Calculated properties

compound; space group; case; functional; remark; result; experiment
DyCuPb; #216; -; PBEsol; -; magnetic moment per atom 1.62 μ_B/atom; -
V3S5Se; #156; -; HSE06+D3(BJ); -; magnetic moment per atom 0.33 μ_B/atom; -
face-centered cubic Rn; -; initial space group R-3m; BEEF-vdW; -; "energy relative to fcc -0.01 meV/atom; Poisson's ratio from the Hill-averaged bulk and shear moduli 0.311"; -
K4TlInCl6; #12; -; HSE06; -; "smallest first-neighbour distance of chlorine 3.162 Å; largest Cl–ligand distance in the first coordination shell 3.251 Å"; -
FeB2; #59; -; r²SCAN; -; average volume per atom 7.6 A^3/atom; FeB2 (P6/mmm): volume = 8.12 Å³/atom (diffraction)
Mg3BN3; #123; uniaxially strained by +1.5% along [001]; r²SCAN; -; "strain energy 1.888 meV/atom; uniaxial stress (+ tensile, − compressive) 3.960 GPa"; -
CrCo3; #59; in the unit cell of CrRu3; r²SCAN; doubtful: the cells may be in different spin or electronic states, so their differences needn't come from the stated change; "DOS within ~0.2 eV of EF 0.963 states/eV per atom; spin polarization near EF -6.69 %; largest atomic spin magnetic moment 2.907 μB"; -
SrIn; #221; -; r2SCAN+D3(BJ)-ATM; -; average volume per atom 32.9 A^3/atom; -
Pb4CdS5; #166; -; HSE06; -; average volume per atom 25.2 A^3/atom; -
ordered MgGe0.5Si0.5P2; #82; -; PET-OMat-S (machine-learned potential); without LO-TO splitting; highest phonon wavenumber at q = 0 (without LO–TO splitting) 450 cm⁻¹; -
HfPd2Cu; #123; -; HSE12s; -; "DOS within ~0.2 eV of EF 0.568 states/eV per atom; average electron speed at the Fermi level 4.195 10⁵ m/s"; -
beta-cristobalite SiO2; #227; uniaxially strained by +3% along [111]; r²SCAN; -; calculated minimum direct band gap 5.859 eV; unstrained SiO2 (P42/mnm): optical gap = 8.75 eV (single crystal, 290 K, optical absorption threshold)